With r2SCAN, we obtain for Ca2Mg2As2O(001) surface (I4/mmm) a γ_surf of 0.53 J m⁻². Calculations on KCl (potassium chloride) with G0W0 from r2SCAN yield a calculated minimum direct gap minus fundamental gap from G0W0, excluding exciton binding of 0.00 eV. Calculations on DyAuGe(0001) surface (P63mc) with RPA, on RPBE's structures yield an E_ads^RPA(CO) of -2.58 eV. Calculations on zinc-blende GaAs (F-43m) with r2SCAN yield a cell volume per atom of 22.8 Å3/atom. Measurements on it find a volume of 22.59 Å³/atom (diffraction). Calculations on Fe11Si5(110) surface (Pm-3m) (slab: large) with learned potential, on a structure that it relaxed and DFT didn't yield a ΔE_O* (MLFF energy and relaxation, not DFT-relaxed) of -0.737 eV. With band alignment in G0W0 (on r2SCAN's bands), we obtain for SrAu2Se2(103) surface (I41/amd) (against: water) a CBM energy above the H⁺/H₂ redox level at pH 7 (G₀W₀) of 0.78 eV, a depth of the G₀W₀ valence band maximum below the water oxidation level at pH 7 of 0.81 eV and a G0W0 limiting driving force for water splitting at pH 7 of 0.78 eV. With HSE06, we obtain for Al48Ge11O94(CO2) (C2/m) a calculated band gap Eg of 5.53 eV. With r2SCAN, we obtain for Y3Ni6Pb5 (Immm) (remark: the magnetic order is undecided) a highest magnetic moment on any atom of 0.31 μB, a magnetisation μ0M of 0.00 T, an absolute DOS spin polarization at EF of 0.00 % and a ferromagnetic stabilization energy relative to the lowest competing magnetic order of -3 meV per magnetic atom. Calculations on SrHf4Se8 (R-3m) with r2SCAN yield a shear modulus G of 26 GPa and a Young's modulus (Y) of 63 GPa. Calculations on neutral Va_Si in BaSiO3 (barium metasilicate) (C2/c) (Si-rich) with r2SCAN yield a defect formation energy of 11.52 eV. With r2SCAN, we obtain for CaAgP(0001) surface (P63/mmc) (remark: may be polar) a γ_surf of 1.42 J m⁻². With r2SCAN+rVV10, we obtain for Pb31MnSe32 (Pm-3m) a K0 of 55 GPa. With the study of doping limits (r2SCAN, against HSE06's band edges), we obtain for NaAlP2S6 (Fdd2) an n-type Fermi-level pinning position below the conduction band edge of 1.28 eV, a p-type pinning level E_pin − E_VBM of 0.79 eV and a max(n-type doping limit below CBM, p-type doping limit above VBM) of 1.28 eV. With r2SCAN, we obtain for Zr5Hg3 (P4/mmm) a K0 of 105 GPa. Calculations on InGe2Sb (I-42d) with PBEsol yield a cell volume per atom of 28.9 Å3/atom. With r2SCAN, we obtain for NbMoC (Fdd2) a cell volume per atom of 13.1 Å3/atom. Calculations on the (11-23) surface of SmAuPb (P63mc) with r2SCAN yield a γ_surf of 1.03 J m⁻². With r2SCAN+rVV10, we obtain for CsDyW2O8 (P2/c) a cell volume per atom of 15.8 Å3/atom. With HSE06, we obtain for Na8Tl7Ni8CoF48 (P312) a calculated band gap Eg of 3.14 eV. With r2SCAN+rVV10, we obtain for ScRe2O6 (P21/c) a magnetic moment of 0.00 μB per atom. Calculations on hexagonal palladium monotelluride(10-10) surface with r2SCAN yield a vacuum work function of 4.94 eV. Calculations on Sm2HgO4 (C2/m) with HSE06 (remark: 4f levels left out) yield a calculated direct band gap of 3.95 eV. With r2SCAN+rVV10, we obtain for NiTe (nickel(II) telluride) (R-3m) a density of 7.35 g/cm³, an energy relative to competing phases of 23 meV/atom, a cohesive energy Ec of 3.86 eV/atom and a density of states at the Fermi energy of 0.68 per eV per atom. Experiment gives NiTe (P63/mmc) a cohesive energy of 660 kJ/mol, or 3.42 eV per atom (heats of formation). Experiment gives NiTe (imgreite, P63/mmc) a density of 8.47 g/cm³ (calculated from X-ray cell). Calculations on YCuSn(10-13) surface (P63mc) with r2SCAN yield a γ_surf of 1.29 J m⁻². Calculations on K2SnSe3 (P-1) with DD-r2SCANH with spin-orbit coupling yield a calculated band gap Eg of 3.35 eV. With r2SCAN, we obtain for Nb48InSi15 (P1) a density of 7.55 g/cm³, an energy relative to competing phases of 30 meV/atom, a cohesive energy Ec of 6.39 eV/atom and a density of states at the Fermi energy of 0.61 per eV per atom. With r2SCAN, we obtain for Ti6N (R-3) a shear modulus G of 55 GPa and a Young's modulus (Y) of 146 GPa. Calculations on K2MoO4 (dipotassium molybdate) (C2/m) with r2SCAN yield a shear modulus G of 11 GPa and a Young's modulus (Y) of 29 GPa. Calculations on ThCr2Si2-type LaCo2Si2(001) surface with r2SCAN yield a r²SCAN adsorption energy of O of -2.164 eV. Calculations on C4N5S3 (P-1) with HSE06 yield a calculated direct band gap of 1.15 eV. Calculations on Mn2CoGa (Imm2) with r2SCAN (remark: the magnetic order is undecided) yield a magnetic moment of 0.00 μB per atom. Experiment gives Mn2CoGa (F-43m) a saturation moment per atom of 0.5125 μB (polycrystal, 5 K, SQUID VSM magnetisation). With r2SCAN+rVV10, we obtain for the (110) surface of Ge2SiSe6 (C2/c) a γ_surf of 0.50 J m⁻².